Relaxed structures from a DFT study of interstitial As in ZrSiO4 (I41/amd)

They can include metastable forms and reference structures, such as a clean host or a free molecule. Learned potentials proposed many of the starting structures, and made any amorphous part.

A periodic cell (AsO168Si42Zr42, charge +2, atomic moments summing to 0.7 μB), relaxed in r2SCAN with forces of up to 0.13 eV/Å left:
253
Lattice="-13.2452 0 5.988 -6.6226 -13.2452 0 3.3113 3.3113 14.9701" pbc="T T T"
O -4.549 -8.182 0.378
Si -3.315 -4.924 0.736
O -6.477 -12.807 1.035
O -6.416 -10.264 1.087
O -10.246 -12.783 1.803
O -3.31 -6.147 1.825
O -3.329 -3.726 1.822
Si -5.335 -10.288 2.247
Si -6.607 -4.942 2.241
Zr -3.317 -1.647 2.235
As -7.592 -12.727 2.432
O -7.821 -8.24 2.623
O -1.201 -1.994 2.672
O -5.394 -1.657 2.674
O -5.397 -8.682 2.772
O -7.828 -4.956 3.307
O -5.385 -4.937 3.308
O -12.081 -11.539 3.357
O -7.835 -11.251 3.419
Zr -9.923 -4.954 3.729
Si -6.616 -1.643 3.743
Zr -10.018 -11.522 3.776
Si -6.721 -8.298 3.791
Zr -3.305 -4.91 3.759
O -3.334 -7.068 4.139
O -3.241 -0.405 4.147
O -9.949 -9.461 4.177
O -9.915 -7.042 4.154
O -9.91 -2.871 4.159
O -3.343 -2.845 4.173
O -6.553 -7.032 4.748
O -13.255 -9.497 4.828
O -13.252 -7.076 4.819
O -6.613 -2.86 4.818
O 0.009 -0.465 4.824
O -6.62 -0.42 4.813
O -6.703 -9.466 4.898
Si -9.921 -8.241 5.246
Zr -13.235 -5.002 5.225
Zr -6.617 -4.942 5.226
Si -9.898 -1.65 5.223
Si -3.294 -1.62 5.238
Zr -13.266 -11.585 5.257
Zr -6.642 -11.566 5.276
O -17.784 -11.7 5.602
O -11.164 -11.571 5.673
O -8.727 -11.592 5.683
O -15.342 -11.517 5.728
O -11.142 -4.982 5.651
O -8.703 -4.966 5.653
O -4.527 -4.957 5.653
O -2.097 -4.956 5.651
O -15.357 -8.302 6.338
O -11.141 -8.258 6.311
O -4.527 -8.318 6.279
O -8.7 -8.237 6.312
O -11.12 -1.659 6.295
O -2.081 -1.654 6.312
O -8.697 -1.636 6.315
O -4.522 -1.603 6.3
Si -16.604 -11.686 6.691
Zr -13.204 -8.287 6.72
Si -9.924 -4.974 6.724
Si -3.312 -4.961 6.732
Zr -13.191 -1.752 6.67
Zr -6.606 -1.644 6.741
Si -9.941 -11.584 6.752
Zr -6.608 -8.265 6.761
O -6.621 -6.177 7.134
O -13.194 -3.807 7.116
O -13.232 -10.358 7.173
O -6.614 -10.377 7.17
O -13.258 -6.222 7.164
O -6.625 -3.737 7.151
O -6.627 0.448 7.168
O -0.002 0.438 7.157
O -16.973 -10.356 7.707
O -9.934 -10.358 7.81
O -9.93 -6.186 7.804
O -3.316 -6.189 7.792
O -9.928 -3.75 7.793
O -3.318 -3.739 7.8
O -3.322 0.445 7.819
O -9.911 0.464 7.862
Si -13.228 -11.581 8.239
Zr -9.915 -8.272 8.241
Zr -3.306 -8.278 8.227
Zr -16.416 -8.132 8.233
Si -13.242 -4.994 8.228
Si -6.628 -4.962 8.217
Zr -9.919 -1.689 8.229
Zr -3.303 -1.647 8.236
Si 0.01 1.645 8.243
O -5.401 -8.275 8.647
O -12.008 -1.676 8.637
O -14.43 -8.285 8.654
O -12.006 -8.285 8.652
O -7.83 -8.277 8.657
O -1.218 -1.651 8.663
O -7.843 -1.647 8.662
O -5.401 -1.647 8.652
O -12.021 -11.591 9.319
O -14.473 -11.54 9.288
O -14.47 -4.978 9.293
O -12.025 -4.978 9.297
O -7.848 -4.967 9.291
O -5.411 -4.965 9.285
O 1.231 1.647 9.308
O -1.211 1.653 9.31
O -18.547 -11.382 9.388
Zr -9.915 -11.586 9.732
Si -13.204 -8.286 9.739
Si -6.613 -8.279 9.734
Zr -9.937 -4.984 9.726
Zr -3.324 -4.96 9.709
Si -13.226 -1.708 9.722
Si 0 -1.654 9.736
Si -6.617 -1.647 9.729
Zr -16.458 -11.685 9.877
O -16.471 -9.508 10.103
O -9.936 -7.065 10.149
O -3.334 -7.054 10.145
O -9.933 -2.895 10.149
O -3.313 -2.868 10.149
O -9.931 -9.499 10.153
O -9.933 -0.473 10.182
O -3.306 -0.426 10.153
O -13.233 -9.506 10.801
O -6.614 -9.499 10.802
O -13.238 -7.062 10.796
O -6.62 -7.056 10.798
O -13.181 -2.892 10.834
O -6.618 -2.866 10.797
O -6.63 -0.419 10.795
O 0.004 -0.436 10.812
Si -16.543 -8.302 11.206
Si -9.937 -8.281 11.225
Si -3.337 -8.274 11.218
Zr -13.238 -4.97 11.231
Zr -6.634 -4.963 11.206
Si -9.93 -1.704 11.249
Si -3.308 -1.648 11.22
Zr -6.569 1.659 11.248
Zr 0.016 1.659 11.229
O -11.156 -4.977 11.646
O -8.721 -4.971 11.647
O -2.103 -4.95 11.636
O -4.55 -4.949 11.615
O 2.104 1.637 11.639
O -17.75 -11.614 11.686
O -15.311 -11.625 11.693
O -4.508 1.672 11.657
O -2.072 1.662 11.653
O -15.332 -8.276 12.281
O -11.158 -8.28 12.298
O -8.719 -8.277 12.29
O -4.546 -8.282 12.309
O -11.143 -1.672 12.32
O -8.704 -1.675 12.304
O -4.527 -1.632 12.293
O -2.091 -1.643 12.299
Zr -13.247 -8.274 12.727
Zr -6.64 -8.269 12.72
Si -9.941 -4.971 12.721
Si -3.336 -4.955 12.677
Zr -13.233 -1.666 12.737
Zr -6.62 -1.656 12.72
Zr 0.008 -1.648 12.722
Si -3.286 1.678 12.726
Si -9.919 1.641 12.77
O -13.231 -10.37 13.148
O -13.254 -6.188 13.145
O -6.632 -6.18 13.133
O -6.644 -3.741 13.137
O -6.622 -10.355 13.155
O -13.253 -3.754 13.155
O -6.591 0.438 13.151
O 0.041 0.445 13.159
O -16.536 -10.371 13.81
O -9.913 -10.357 13.806
O -9.949 -6.186 13.796
O -3.353 -6.16 13.764
O -9.941 -3.753 13.796
O -3.35 -3.723 13.753
O -9.915 0.422 13.827
O -3.303 0.456 13.793
Zr -9.948 -8.266 14.222
Zr -3.334 -8.304 14.202
Si -13.258 -4.972 14.223
Si -6.675 -4.963 14.198
Zr -9.929 -1.667 14.236
Zr -3.305 -1.604 14.2
Si -6.606 1.658 14.224
Si 0.019 1.671 14.224
O -14.473 -8.272 14.64
O -12.036 -8.268 14.646
O -7.863 -8.202 14.604
O -7.831 -1.653 14.642
O -5.384 -1.668 14.646
O -1.221 -1.64 14.641
O -5.412 -8.284 14.713
O -12.022 -1.656 14.656
O -14.477 -4.971 15.293
O -12.043 -4.97 15.301
O -7.869 -4.964 15.294
O -5.447 -4.96 15.27
O -1.208 1.627 15.289
O -7.827 1.655 15.291
O -5.386 1.665 15.295
O 1.238 1.708 15.31
Zr -3.413 -4.868 15.572
Si -13.257 -8.269 15.714
Si -6.696 -8.255 15.725
Zr -9.963 -4.971 15.713
Si -6.612 -1.651 15.711
Zr -9.921 1.648 15.727
Zr -3.299 1.676 15.725
O -16.569 -9.497 16.141
O -9.935 -2.886 16.145
O -3.311 -0.427 16.127
O -9.947 -9.486 16.158
O -9.954 -7.051 16.153
O -3.257 -2.878 16.162
O -9.924 -0.447 16.153
O -13.257 -9.488 16.787
O -13.262 -7.054 16.796
O -6.654 -7.038 16.806
O -13.249 -2.873 16.798
O -6.613 -2.874 16.781
O -6.609 -0.434 16.785
Si -9.97 -8.266 17.227
Zr -13.262 -4.958 17.221
Zr -6.661 -4.948 17.214
Si -9.929 -1.667 17.218
Zr -6.605 1.66 17.202
O -11.175 -4.981 17.65
O -8.728 -4.966 17.645
O -8.694 1.641 17.628
O -4.518 1.66 17.638
O -15.361 -8.268 18.276
O -11.186 -8.27 18.308
O -11.146 -1.672 18.295
O -8.705 -1.675 18.286
Zr -13.272 -8.271 18.687
Si -9.952 -4.978 18.71
Si -9.919 1.639 18.687
O -6.583 2.884 19.128
O -13.308 -6.185 19.174
O -13.246 -3.74 19.153
O -9.913 0.416 19.766
O -9.927 2.853 19.75
Si -13.282 -4.952 20.229
O -12.018 -1.645 20.644

A periodic cell (AsO64Si16Zr16, charge +3), relaxed in r2SCAN with forces of up to 0.29 eV/Å left:
97
Lattice="6.6226 -6.6226 5.988 6.6226 6.6226 5.988 -6.6226 -6.6226 5.988" pbc="T T T"
O 1.177 -1.638 2.627
O -1.251 -1.992 2.676
Si -0.011 -1.749 3.733
Zr 3.405 1.554 3.857
O 3.234 -2.891 4.144
O 3.3 -0.474 4.171
O 0.071 -2.919 4.843
O -0.019 -0.482 4.799
Zr 0.018 -4.987 5.243
Si 3.266 -1.699 5.23
O -4.543 -5.125 5.626
O 4.549 -4.825 5.638
O 2.115 -5.086 5.701
O -2.091 -4.899 5.707
O 2.102 1.613 5.672
O 4.548 1.599 5.697
O 4.499 -1.716 6.282
O 2.079 -1.65 6.316
Zr 6.529 -1.589 6.585
Si -3.342 -5.066 6.689
Si 3.355 -4.925 6.723
Zr 0.022 -1.678 6.71
Zr 6.64 4.848 6.659
Si 3.307 1.606 6.756
O 6.495 -6.187 6.978
O 6.839 -3.666 7.045
O -0.034 -6.201 7.138
O 6.649 2.803 7.122
O 0.027 -3.76 7.159
O 6.674 0.387 7.188
O -3.728 -3.748 7.717
O 3.678 -6.17 7.798
O 3.198 -3.759 7.825
O 3.325 0.398 7.818
O 3.284 2.827 7.816
O -3.272 -6.16 7.861
Zr 3.286 -8.392 8.226
Zr -3.33 -8.296 8.215
Si -0.007 -4.985 8.211
Si 7.9 -3.694 8.219
Zr 3.294 -1.663 8.231
Si 6.632 1.626 8.247
As 5.678 -6.105 8.506
O -1.241 -8.29 8.625
O 1.215 -8.236 8.624
O -1.198 -1.711 8.625
O 1.23 -1.656 8.632
O 5.425 -1.652 8.6
O 7.846 -2.087 8.74
O 1.208 -5.054 9.288
O -1.233 -4.921 9.281
O 7.886 -4.832 9.339
O 5.319 -4.595 9.299
O 5.408 1.636 9.313
O 7.856 1.644 9.314
Si -0.018 -8.278 9.676
Si 0.026 -1.683 9.702
Zr 3.311 1.642 9.724
Zr 9.936 1.667 9.743
Zr 3.22 -4.887 9.798
Si 6.525 -1.707 9.764
O 3.363 -7.052 10.117
O 9.983 -2.916 10.103
O 9.947 -0.471 10.128
O 3.36 -0.431 10.14
O 3.201 -9.508 10.18
O 3.27 -2.849 10.17
O -0.002 -9.488 10.743
O 6.679 -0.453 10.743
O -0.063 -7.049 10.752
O 0.042 -2.917 10.763
O -0.02 -0.476 10.763
O 6.537 -2.886 10.863
Zr -0.001 -11.603 11.165
Si 3.277 -8.258 11.22
Zr 0.013 -4.982 11.224
Si 9.95 -1.704 11.203
Si 3.313 -1.623 11.23
Zr 6.609 -4.957 11.284
O 2.083 -4.967 11.662
O 4.52 -4.975 11.659
O 4.509 -8.322 12.299
O 2.074 -8.169 12.326
O 8.732 -1.681 12.285
O 11.163 -1.728 12.282
O 2.091 -1.62 12.295
O 4.528 -1.626 12.296
Si 3.309 -4.947 12.73
Zr 6.614 -1.66 12.723
O 6.6 -6.203 13.129
O 6.64 -3.764 13.151
O 3.302 -6.164 13.809
O 3.303 -3.737 13.794
Zr 3.447 -8.151 14.201
Si 6.62 -4.994 14.214
O 5.39 -4.996 15.273
O 7.842 -5.001 15.276

A periodic cell (AsO168Si42Zr42, charge -3), relaxed in r2SCAN with forces of up to 0.10 eV/Å left:
253
Lattice="-13.2452 0 5.988 -6.6226 -13.2452 0 3.3113 3.3113 14.9701" pbc="T T T"
O -4.519 -8.287 0.306
Si -3.326 -4.996 0.736
O -6.652 -10.319 1.147
O -3.32 -6.224 1.798
O -3.382 -3.812 1.83
Si -6.627 -4.962 2.246
Zr -3.31 -1.699 2.231
Si -6.632 -11.548 2.253
As -1.406 -0.003 2.534
O -5.463 -1.704 2.636
O -5.388 -8.269 2.667
O -7.822 -8.229 2.704
O -1.201 -2.483 2.699
O -5.414 -4.968 3.325
O -7.852 -4.946 3.312
O -12.028 -11.522 3.352
O -7.662 -10.906 3.526
Zr -9.85 -11.639 3.703
Zr -9.934 -4.974 3.74
Zr -3.306 -4.957 3.73
Si -6.641 -1.65 3.743
Si -6.589 -8.254 3.766
O -9.952 -9.492 4.159
O -9.924 -7.058 4.17
O -3.316 -7.052 4.171
O -9.958 -2.873 4.161
O -3.402 -2.905 4.206
O -3.639 -0.453 4.235
O -13.248 -9.476 4.82
O -13.231 -7.048 4.811
O -6.624 -7.001 4.809
O -6.646 -2.865 4.822
O -6.636 -0.432 4.819
O -6.408 -9.366 4.94
O 0.118 -0.476 4.942
Zr -13.199 -11.577 5.226
Zr -6.603 -11.521 5.229
Si -9.924 -8.287 5.234
Zr -13.234 -4.945 5.24
Zr -6.619 -4.943 5.243
Si -9.968 -1.657 5.244
Si -3.416 -1.667 5.256
O -17.655 -11.412 5.562
O -11.127 -4.996 5.638
O -8.702 -11.67 5.67
O -15.276 -11.593 5.669
O -11.152 -11.553 5.692
O -8.704 -4.954 5.668
O -4.536 -4.975 5.684
O -2.091 -4.963 5.667
O -15.326 -8.275 6.308
O -11.138 -8.274 6.318
O -8.698 -8.28 6.304
O -11.173 -1.68 6.321
O -8.737 -1.658 6.304
O -2.155 -1.629 6.293
O -4.482 -8.218 6.361
O -4.585 -1.726 6.387
Si -16.521 -11.565 6.717
Si -9.922 -11.601 6.733
Zr -13.238 -8.261 6.735
Si -9.929 -4.962 6.732
Si -3.307 -4.963 6.739
Zr -6.591 -8.243 6.75
Zr -13.305 -1.612 6.819
Zr -6.666 -1.639 6.754
O -19.304 -12.628 6.967
O -13.132 -3.8 7.065
O -13.236 -10.35 7.17
O -6.634 -10.344 7.18
O -13.244 -6.195 7.174
O -6.619 -6.164 7.175
O -6.638 -3.73 7.177
O -6.605 0.443 7.174
O -0.001 0.444 7.205
O -16.529 -10.359 7.81
O -9.894 -10.373 7.805
O -9.931 -6.182 7.807
O -3.29 -6.176 7.822
O -3.302 -3.752 7.822
O -9.934 -3.749 7.81
O -3.335 0.439 7.826
O -9.907 0.452 7.783
Si -13.243 -11.574 8.232
Si -6.628 -11.574 8.239
Zr -16.546 -8.281 8.238
Zr -9.925 -8.278 8.223
Zr -3.296 -8.266 8.245
Si -13.255 -4.936 8.222
Si -6.626 -4.947 8.245
Zr -3.333 -1.654 8.231
Zr -10.008 -1.638 8.226
O -14.456 -8.273 8.667
O -12.014 -8.272 8.659
O -7.843 -8.262 8.671
O -5.394 -8.265 8.677
O -12.045 -1.671 8.692
O -1.247 -1.658 8.656
O -7.873 -1.644 8.666
O -5.425 -1.648 8.69
O -18.607 -11.571 9.318
O -14.458 -11.579 9.309
O -12.025 -11.571 9.309
O -14.466 -5.071 9.306
O -7.844 -4.959 9.317
O -5.401 -4.952 9.312
O -12.035 -4.924 9.306
O -1.224 1.673 9.318
O 1.218 1.685 9.309
Zr -16.574 -11.586 9.728
Zr -9.939 -11.586 9.728
Si -13.233 -8.262 9.733
Si -6.622 -8.268 9.74
Zr -9.946 -4.95 9.726
Zr -3.301 -4.959 9.733
Si -0.017 -1.656 9.711
Si -13.381 -1.631 9.697
Si -6.656 -1.646 9.739
O -9.941 -9.491 10.143
O -9.94 -7.048 10.148
O -16.545 -9.487 10.172
O -3.301 -7.049 10.161
O -9.934 -2.872 10.164
O -3.321 -2.871 10.157
O -9.942 -0.426 10.164
O -3.328 -0.427 10.163
O -13.234 -9.488 10.802
O -6.625 -9.492 10.806
O -13.216 -7.053 10.814
O -6.617 -7.045 10.805
O -6.646 -2.867 10.814
O -6.639 -0.426 10.812
O -0.013 -0.434 10.777
O -13.236 -2.846 10.867
Zr -13.252 -11.578 11.224
Si -16.541 -8.263 11.238
Si -9.929 -8.271 11.215
Si -3.306 -8.272 11.236
Zr -6.618 -4.962 11.235
Zr -13.25 -4.917 11.219
Si -3.324 -1.65 11.227
Si -9.941 -1.65 11.232
Zr -0.012 1.657 11.221
O -2.081 -4.954 11.65
O -4.52 -4.946 11.644
O -2.111 1.658 11.644
O 2.075 1.658 11.638
O -17.755 -11.564 11.667
O -15.321 -11.585 11.666
O -11.15 -4.957 11.65
O -8.709 -4.968 11.658
O -4.543 1.67 11.652
O -15.311 -8.27 12.299
O -11.143 -8.278 12.294
O -8.706 -8.277 12.273
O -4.537 -8.27 12.284
O -11.121 -1.676 12.343
O -4.544 -1.656 12.297
O -2.101 -1.653 12.291
O -8.706 -1.642 12.295
Si -16.543 -11.578 12.733
Zr -13.231 -8.263 12.719
Zr -6.601 -8.285 12.736
Si -9.933 -4.962 12.723
Si -3.303 -4.954 12.722
Zr -0.002 -1.66 12.707
Zr -13.252 -1.633 12.696
Zr -6.632 -1.649 12.73
Si -3.323 1.658 12.724
O -6.576 -6.173 13.139
O -0.042 0.416 13.089
O -13.243 -10.362 13.153
O -6.662 -10.395 13.151
O -13.239 -6.185 13.154
O -13.246 -3.748 13.162
O -6.62 -3.743 13.157
O -6.623 0.441 13.156
O -16.543 -10.357 13.804
O -9.931 -10.365 13.791
O -9.948 -6.183 13.79
O -3.306 -6.167 13.786
O -9.913 -3.749 13.801
O -3.312 -3.73 13.788
O -9.926 0.448 13.807
O -3.345 0.43 13.781
Zr -9.924 -8.273 14.21
Zr -3.238 -8.28 14.249
Si -13.237 -4.965 14.223
Si -6.605 -4.968 14.226
Zr -9.944 -1.652 14.22
Zr -3.317 -1.651 14.224
Si -0.037 1.603 14.2
Si -6.624 1.663 14.225
O -14.457 -8.272 14.649
O -12.021 -8.267 14.637
O -7.848 -8.156 14.564
O -7.846 -1.658 14.646
O -5.412 -1.662 14.647
O -1.228 -1.674 14.625
O -5.422 -8.372 14.663
O -12.026 -1.662 14.655
O 1.182 1.5 15.237
O -1.269 1.554 15.246
O -14.455 -4.972 15.3
O -12.015 -4.965 15.295
O -7.829 -4.988 15.291
O -5.391 -4.953 15.303
O -7.847 1.662 15.295
O -5.409 1.657 15.298
Si -13.234 -8.277 15.715
Si -6.686 -8.32 15.704
Zr -9.915 -4.967 15.717
Zr -3.3 -4.971 15.721
Si -6.629 -1.665 15.723
Zr -9.941 1.666 15.728
Zr -3.312 1.659 15.732
O -16.553 -9.487 16.142
O -9.956 -9.483 16.13
O -9.912 -7.052 16.136
O -9.928 -2.872 16.136
O -3.305 -2.868 16.143
O -9.937 -0.43 16.144
O -3.339 -0.443 16.131
O -7.152 -9.525 16.666
O -13.237 -9.499 16.781
O -13.23 -7.052 16.779
O -6.577 -7.09 16.774
O -13.26 -2.873 16.78
O -6.624 -2.885 16.792
O -6.635 -0.437 16.786
Si -9.898 -8.271 17.216
Zr -13.228 -4.961 17.211
Zr -6.591 -5.002 17.232
Si -9.936 -1.654 17.211
Zr -6.64 1.66 17.223
O -8.7 -4.96 17.634
O -11.133 -4.948 17.629
O -8.736 1.678 17.637
O -4.568 1.671 17.657
O -15.317 -8.279 18.273
O -11.138 -8.273 18.271
O -11.166 -1.665 18.266
O -8.711 -1.661 18.274
Zr -13.208 -8.261 18.705
Si -9.917 -4.955 18.71
Si -9.96 1.66 18.719
O -13.185 -6.154 19.098
O -13.24 -3.739 19.132
O -6.653 2.882 19.145
O -9.948 0.411 19.734
O -9.996 2.879 19.774
Si -13.229 -4.963 20.201
O -12.036 -1.664 20.626

A periodic cell (AsO168Si42Zr42, charge -1), relaxed in r2SCAN:
253
Lattice="-13.2452 0 5.988 -6.6226 -13.2452 0 3.3113 3.3113 14.9701" pbc="T T T"
O -4.522 -8.337 0.306
Si -3.313 -4.967 0.752
O -6.611 -12.809 1.175
O -6.612 -10.369 1.174
O -9.945 -12.813 1.832
O -3.323 -6.192 1.814
O -3.302 -3.751 1.827
Si -6.625 -11.589 2.245
Si -6.624 -4.975 2.245
Zr -3.32 -1.656 2.25
O -7.848 -8.277 2.667
O -5.407 -8.277 2.665
O -5.401 -1.691 2.685
O -1.224 -1.645 2.669
O -7.842 -11.598 3.319
O -7.845 -4.983 3.316
O -5.405 -4.972 3.317
O -12.02 -11.64 3.412
Si -6.629 -8.281 3.736
Zr -9.935 -4.987 3.746
Zr -3.314 -4.969 3.744
Zr -9.939 -11.595 3.752
Si -6.618 -1.678 3.759
O -9.942 -9.504 4.163
O -9.945 -7.067 4.177
O -3.336 -7.058 4.152
O -9.932 -2.897 4.174
O -3.306 -2.88 4.176
O -3.315 -0.441 4.176
O -13.308 -9.478 4.767
O -6.633 -9.5 4.807
O -6.632 -7.064 4.811
O -6.638 -2.913 4.815
O -0.003 -0.432 4.815
O -13.15 -7.033 4.891
O -6.55 -0.506 4.885
Zr -6.63 -11.587 5.237
Si -9.946 -8.292 5.243
Zr -6.625 -4.978 5.24
Si -3.311 -1.66 5.246
Zr -13.242 -11.62 5.263
Zr -13.243 -4.954 5.258
Si -9.94 -1.686 5.256
O -17.772 -11.586 5.657
O -15.348 -11.58 5.703
O -11.143 -11.583 5.694
O -8.71 -11.586 5.673
O -11.153 -4.958 5.673
O -8.715 -4.981 5.669
O -4.535 -4.965 5.663
O -2.098 -4.993 5.663
O -15.338 -8.269 6.295
O -11.156 -8.312 6.324
O -8.723 -8.285 6.31
O -4.561 -8.274 6.295
O -11.157 -1.686 6.327
O -8.716 -1.671 6.32
O -4.519 -1.681 6.331
O -2.088 -1.642 6.312
Zr -13.248 -8.274 6.734
Zr -6.646 -8.28 6.733
Si -9.933 -4.972 6.742
Si -3.316 -4.966 6.736
Zr -6.615 -1.671 6.743
Zr -13.249 -1.647 6.739
Si -16.572 -11.59 6.754
Si -9.924 -11.588 6.754
O -13.252 -10.362 7.167
O -6.636 -10.363 7.16
O -13.254 -6.18 7.187
O -6.623 -6.195 7.162
O -6.622 -3.758 7.162
O -13.249 -3.741 7.171
O -6.625 0.431 7.181
O -0.006 0.446 7.163
O -16.575 -10.372 7.824
O -9.921 -10.37 7.829
O -9.942 -6.193 7.809
O -3.334 -6.184 7.808
O -9.928 -3.754 7.816
O -3.307 -3.745 7.806
O -9.956 0.43 7.815
O -3.304 0.436 7.822
Si -13.249 -11.583 8.238
Si -6.631 -11.58 8.236
Zr -16.563 -8.28 8.223
Zr -9.95 -8.28 8.248
Zr -3.362 -8.273 8.215
Si -13.249 -4.958 8.248
Si -6.622 -4.975 8.234
Zr -9.937 -1.662 8.24
Zr -3.31 -1.654 8.237
O -14.48 -8.273 8.656
O -12.039 -8.269 8.66
O -7.864 -8.274 8.663
O -5.433 -8.282 8.652
O -7.846 -1.659 8.662
O -5.403 -1.662 8.662
O -12.029 -1.648 8.657
O -1.222 -1.64 8.654
O -18.654 -11.589 9.309
O -14.475 -11.589 9.303
O -12.028 -11.582 9.308
O -14.47 -4.956 9.316
O -12.026 -4.955 9.316
O -7.843 -4.975 9.299
O -5.403 -4.966 9.306
O -1.225 1.665 9.31
O 1.214 1.672 9.303
Zr -16.569 -11.591 9.735
Zr -9.938 -11.578 9.747
Si -13.26 -8.267 9.729
Si -6.644 -8.274 9.732
Zr -9.932 -4.968 9.735
Zr -3.307 -4.966 9.731
Si -6.625 -1.661 9.729
Si -13.249 -1.65 9.727
Si -0.008 -1.621 9.728
O -16.573 -9.498 10.152
O -9.957 -9.485 10.17
O -3.33 -7.053 10.154
O -9.947 -7.05 10.155
O -9.937 -2.871 10.156
O -3.306 -2.867 10.158
O -9.946 -0.437 10.151
O -3.32 -0.43 10.16
O -13.259 -9.495 10.79
O -6.632 -9.495 10.799
O -6.621 -7.051 10.795
O -13.261 -7.045 10.798
O -13.244 -2.871 10.789
O -6.625 -2.881 10.797
O -6.622 -0.442 10.799
O 0.005 -0.402 10.798
Si -16.581 -8.274 11.215
Si -9.949 -8.26 11.249
Si -3.307 -8.269 11.229
Zr -13.243 -4.965 11.235
Zr -6.613 -4.972 11.224
Si -9.937 -1.652 11.228
Si -3.314 -1.648 11.231
Zr -6.637 1.643 11.222
Zr -0.001 1.667 11.233
O -15.363 -11.613 11.633
O -2.073 -4.964 11.644
O -8.703 -4.945 11.628
O -17.793 -11.587 11.652
O -4.515 -4.96 11.651
O -11.146 -4.947 11.663
O -4.539 1.663 11.66
O -2.098 1.663 11.657
O 2.093 1.666 11.655
O -15.367 -8.263 12.283
O -8.707 -8.258 12.283
O -4.522 -8.275 12.306
O -11.174 -8.237 12.305
O -4.535 -1.662 12.3
O -11.157 -1.648 12.299
O -8.713 -1.637 12.292
O -2.101 -1.629 12.31
Si -16.569 -11.585 12.718
Zr -13.269 -8.318 12.709
Zr -6.63 -8.291 12.725
Si -3.291 -4.961 12.718
Si -9.908 -4.946 12.719
Zr -6.622 -1.665 12.721
Zr -13.249 -1.643 12.715
Zr -0.008 -1.639 12.737
Si -3.318 1.668 12.734
O -13.354 -10.446 13.074
O -6.593 -10.391 13.13
O -13.33 -3.731 13.086
O -6.593 -3.75 13.132
O -13.197 -6.184 13.213
O -6.611 -6.187 13.152
O -6.613 0.4 13.156
O -0.003 0.432 13.156
O -16.579 -10.363 13.784
O -9.931 -10.372 13.813
O -3.296 -6.183 13.787
O -9.855 -6.147 13.789
O -9.89 -3.702 13.766
O -3.29 -3.743 13.792
O -9.939 0.448 13.796
O -3.32 0.434 13.794
Zr -3.314 -8.272 14.214
Si -6.582 -4.96 14.213
Si -13.264 -4.898 14.214
Zr -3.313 -1.65 14.223
Zr -9.932 -1.628 14.222
Si -6.639 1.636 14.209
Si 0.001 1.655 14.223
Zr -9.925 -8.256 14.304
O -12.208 -8.688 14.509
O -7.764 -8.408 14.564
O -14.575 -8.336 14.623
O -7.835 -1.653 14.641
O -12.033 -1.636 14.647
O -5.37 -8.282 14.661
O -5.398 -1.679 14.652
O -1.223 -1.637 14.654
O -5.364 -4.972 15.282
O -14.487 -4.943 15.284
O -7.777 -4.892 15.3
O -12.079 -4.597 15.267
O -5.421 1.649 15.289
O -1.215 1.642 15.298
O -7.852 1.652 15.292
O 1.22 1.66 15.296
Si -13.343 -8.436 15.652
Si -6.616 -8.295 15.709
Zr -3.299 -4.971 15.712
Zr -9.86 -4.863 15.699
Si -6.621 -1.672 15.718
Zr -9.941 1.676 15.719
Zr -3.317 1.655 15.714
O -16.575 -9.493 16.149
O -9.203 -7.153 16.116
O -3.298 -2.883 16.143
O -9.899 -2.795 16.114
O -3.322 -0.444 16.145
O -9.862 -9.562 16.18
As -11.216 -6.917 16.238
O -9.942 -0.392 16.155
O -13.322 -7.092 16.642
O -13.309 -9.534 16.837
O -6.578 -7.068 16.78
O -6.615 -2.88 16.803
O -13.318 -2.807 16.828
O -6.626 -0.451 16.79
Zr -6.626 -4.983 17.21
Zr -13.222 -4.862 17.197
Si -9.937 -1.614 17.225
Zr -6.623 1.622 17.226
Si -9.917 -8.345 17.282
O -8.726 -4.917 17.649
O -8.713 1.651 17.645
O -11.184 -4.539 17.747
O -4.537 1.647 17.665
O -15.321 -8.266 18.28
O -11.156 -1.623 18.298
O -8.716 -1.638 18.297
O -11.1 -8.628 18.473
Si -9.951 -4.884 18.725
Si -9.933 1.662 18.715
Zr -13.219 -8.33 18.753
O -13.175 -6.19 19.074
O -13.323 -3.735 19.154
O -6.656 2.849 19.167
O -9.937 0.448 19.794
O -9.922 2.88 19.788
Si -13.24 -4.988 20.183
O -12.027 -1.663 20.64
